Computed values

NbBiNa2O6(10-2) surface (P21/c) by r²SCAN -> surface energy σ 0.91 J/m^2
Sc6Zr2HC6O (Fm-3m) by PBEsol -> magnetic moment per atom 0.00 Bohr magnetons per atom
V2CaO4 (C2221) by r2SCAN+U -> atomic volume 10.6 A^3/atom [experimental value: V2CaO4 (Pnma): volume = 10.54 Å³/atom (diffraction)]
Ga10NaKN10H2 (P3m1), temperature: 300 by Boltzmann equation in PET-MAD, on a structure that the potential relaxed and DFT didn't -> direction-averaged lattice thermal conductivity at 300 K from the phonon BTE with a machine-learning interatomic potential 36.16 W/(m K), κ_L,avg (300 K, isotopically pure, BTE, MLIP) 41.03 W/(m K), mean relative phonon linewidth at 300 K (BTE, machine-learning potential) 0.51 %, relative weight of the Wigner coherence term in κ_lat at 300 K (BTE with an ML interatomic potential) 0.59 %, four-phonon scattering rate normalized to the total rate for heat-carrying phonons at 300 K (BTE with MLP force constants) 5.5 %, Λ_50 at 300 K (phonon BTE, MLIP) 70.7 nm
Na6Be3(BO3)4 (R3c) by r2SCAN, for one domain at 0 K -> magnitude of d_33 along [001] 1.9 pC/N
Ti3Ta2N4 (P-3m1) by r²SCAN -> bulk modulus B 295 GPa
In5Tl6AuCs8 (C2/c) by r2SCAN+rVV10 -> bulk modulus B 13 GPa
PtRh3Y3LaSbTe3 (Amm2) by r2SCAN+rVV10 -> formation energy -1.25 eV/atom
Cu3Ni5Mn2Gd2 (P2/m) by r²SCAN -> shear modulus 64 GPa, modulus of elasticity 164 GPa
Mg3Sb2 (P-3m1) by HSE06 -> calculated band gap E_g 0.61 eV [experimental value: band gap = 0.82 eV (hexagonal)]
Mg2PbO4 (Imma) by r²SCAN -> mass per unit volume 6.16 g/cm³, decomposition energy ΔE_d (compound minus competing phases) 38 meV per atom, atomization energy per atom 4.61 eV/atom
SnNbSc (I4/mmm) by r²SCAN -> mass per unit volume 6.58 g/cm³, decomposition energy ΔE_d (compound minus competing phases) 42 meV per atom, atomization energy per atom 5.05 eV/atom, DOS at the Fermi level 1.02 per eV per atom
BeMgSi2As4 (I-42m) by r²SCAN -> bulk modulus B 74 GPa
Pt4Tm3 (R-3) by anisotropic Eliashberg theory in r2SCAN -> anisotropic Migdal–Eliashberg critical temperature T_c calculated with r²SCAN 0.0 K
GeSi3C4 (I-42m) by r²SCAN -> calculated minimum vertical gap between the valence and conduction bands 1.89 eV
In2CuLiTe4 (I-4) by r²SCAN -> shear modulus 16 GPa, modulus of elasticity 42 GPa
Ge2As2S7 (P-1) by r2SCAN with the gap of HSE06, with independent particles -> extinction coefficient k of the film at 193 nm 1.48, thin-film refractive index (n) at λ = 193 nm 2.49
Al2GaAs3 (Imm2), temperature: 300 by Boltzmann equation in PET-MAD, on a structure that the potential relaxed and DFT didn't -> relative weight of the Wigner coherence term in κ_lat at 300 K (BTE with an ML interatomic potential) 0.24 %, four-phonon scattering rate normalized to the total rate for heat-carrying phonons at 300 K (BTE with MLP force constants) 10.7 %, Λ_50 at 300 K (phonon BTE, MLIP) 289.7 nm, κ_ph(300 K) along a from Boltzmann transport with a machine-learned force field 44.41 W/(m K), MLIP-based phonon thermal conductivity in the b direction at 300 K from Boltzmann transport theory 39.39 W/(m K), lattice contribution to the c-axis thermal conductivity at 300 K from Boltzmann transport theory with a machine learning potential (MLP) 40.59 W/(m K)
Zn2Cd2BaSe4S (P-4m2) by r2SCAN+rVV10 -> bulk modulus B 58 GPa
NbHfN2 (R-3m) by r²SCAN -> atomic volume 11.2 A^3/atom
LiAg3Si2O6 (C2/m) by Boltzmann equation in r2SCAN+rVV10 -> coherence fraction κ_C/(κ_P + κ_C) at 300 K in vdW-corrected r2SCAN 2.00 %, highest-to-lowest directional ratio of lattice thermal conductivity κ_l at 300 K obtained by solving the BTE with r2SCAN force constants 1.70, lattice thermal conductivity along the least conductive direction at 300 K (BTE, r2SCAN) 23.76 W/(m K), mean relative phonon linewidth at 300 K (dispersion-corrected r2SCAN) 1.2 %, average κ_L at 300 K (BTE, r2SCAN) 29.99 W/(m K)
Bi2SnMg4Ca (P63/mmc) by r2SCAN's bands fitted to HSE06's (with spin-orbit coupling) -> HSE06 band gap of the underlying bands, including spin–orbit coupling 0.35 eV
AlZn4Cu5 (P-3m1) by r²SCAN -> square root of the Fermi-surface average of v_F² 10.89 10⁵ m/s, a-axis plasma frequency 7.95 eV, intraband plasma frequency for b-axis polarisation 7.95 eV, intraband plasma frequency for c-axis polarisation 5.85 eV
VNbO5(001) surface (P4/nmm) by r²SCAN -> surface energy σ 0.32 J/m^2